When tetragonal In3AgP2Te2 in P-4m2, tetragonal is calculated with r2SCAN+rVV10, the calculated VBM–CBM gap is 0.33 eV.
When orthorhombic PtCaO3 in Cmcm, orthorhombic is calculated with hybrid DFT (HSE06), the calculated VBM–CBM gap is 3.11 eV.
When tetragonal CuAg2SbSe4 in I-4, tetragonal is calculated with hybrid DFT (HSE06), the calculated VBM–CBM gap is 0.29 eV.
When Pb2ZrS4 in Pbam is calculated with evGW0, the calculated VBM–CBM gap is 2.12 eV.
We ran hybrid DFT (HSE06) on delta-Gd2Si2O7 in Pnma, orthorhombic and found that its calculated VBM–CBM gap is 6.87 eV.
When changchengite (IrBiS) is calculated with DFT (r2SCAN), the calculated VBM–CBM gap is 0.96 eV.
We ran hybrid DFT (HSE06) on orthorhombic HfCuRbSe3 in Cmcm, orthorhombic and found that its calculated VBM–CBM gap is 1.19 eV. Experiment gives it a band gap of 1.2 eV (powder, diffuse reflectance).
When PtGeSe in Pca21 is calculated with rev-vdW-DF2, the calculated VBM–CBM gap is 0.30 eV.
When tetragonal SnCa4S5 in I4/mmm, tetragonal is calculated with hybrid DFT (HSE06), the calculated VBM–CBM gap is 0.76 eV.
We ran hybrid DFT (HSE06) on ZrCoBi in F-43m and found that its calculated VBM–CBM gap is 1.33 eV.
When monoclinic LuP3O9 in Cc, monoclinic is calculated with DFT (r2SCAN), the calculated VBM–CBM gap is 6.39 eV.
We ran hybrid DFT (HSE06) on TeSO4 in Cc and found that its calculated VBM–CBM gap is 4.21 eV.
When rhombohedral MoSe2 in R3m, rhombohedral is calculated with HSE06+D3, the calculated VBM–CBM gap is 1.14 eV. Measurements on MoSe2 (3-layer polytype, R3m) find an optical gap of 1.4 eV (nanostructure, 2 layers, 4 K, photoluminescence).
When rhombohedral ZrMgO3 in R3c, rhombohedral is calculated with PBE0, the calculated VBM–CBM gap is 7.27 eV.
We ran DD-r2SCANH with spin-orbit coupling on monoclinic Al2GaTe3 in C2/m, monoclinic and found that its calculated VBM–CBM gap is 2.41 eV.
When orthorhombic Gd3NSe3 in Pnma, orthorhombic is calculated with DFT (r2SCAN), the calculated VBM–CBM gap is 1.45 eV.
When cubic PtSrAs in P213, cubic is calculated with r2SCAN+rVV10, the calculated VBM–CBM gap is 0.00 eV. Experiment gives PtSrAs (P63/mmc) a band gap of 0 eV (a metal, no gap).
We ran hybrid DFT (HSE06) on monoclinic V2FeAg3O8 in C2/c, monoclinic and found that its calculated VBM–CBM gap is 3.01 eV.
We ran G0W0 with spin-orbit coupling on luzonite-type In0.75Ga0.25As in P-43m, cubic and found that its calculated VBM–CBM gap is 0.40 eV. Experiment gives In0.75Ga0.25As (alloy, F-43m) a band gap of 0.57 eV (13 K, photoluminescence).
We ran hybrid DFT (HSE06) on scheelite-type KTcO4 in I41/a and found that its calculated VBM–CBM gap is 4.77 eV.
When tetragonal VFeSbO6 in P42nm, tetragonal is calculated with r2SCAN+U+rVV10, the calculated VBM–CBM gap is 1.67 eV.
When tetragonal BeAg2SiS4 in I-4, tetragonal is calculated with hybrid DFT (HSE06), the calculated VBM–CBM gap is 3.43 eV.
We ran HSE06+D3 on rhombohedral ZrGeO3 in R-3, rhombohedral and found that its calculated VBM–CBM gap is 2.89 eV.
We ran hybrid DFT (HSE06) on Cu3N in Pm-3m and found that its calculated VBM–CBM gap is 0.87 eV. In the lab, it shows a band gap of 1.75 eV.
When CaTeO3 in R-3 is calculated with hybrid DFT (HSE06), the calculated VBM–CBM gap is 4.65 eV.
We ran hybrid DFT (HSE06) on monoclinic Rb3BP2 in C2/c, monoclinic and found that its calculated VBM–CBM gap is 2.34 eV.
We ran hybrid DFT (HSE06) on triclinic ZrCaGeO5 in P-1, triclinic and found that its calculated VBM–CBM gap is 5.69 eV.
When orthorhombic BaGe6N8 in Imm2, orthorhombic is calculated with an optimally tuned hybrid with spin-orbit coupling, the calculated VBM–CBM gap is 4.54 eV.
When hexagonal Al3ErBaSiO3N4 in P63mc, hexagonal is calculated with r2SCANh (remark: 4f levels left out), the calculated VBM–CBM gap is 3.91 eV.
We ran hybrid DFT (HSE06) on Ba2Ca2Sb2S in I4/mmm and found that its calculated VBM–CBM gap is 1.12 eV.
We ran hybrid DFT (HSE06) on tetragonal ordered Mg0.6Hg0.4Se in I-4m2, tetragonal and found that its calculated VBM–CBM gap is 1.41 eV.
When powellite (MoCaO4) (start: r²SCAN) is calculated with GW (G0W0 from r2SCAN), the calculated VBM–CBM gap is 5.71 eV. Experimentally, it has a band gap of 4.5 eV (tetragonal scheelite, single crystal, optical absorption).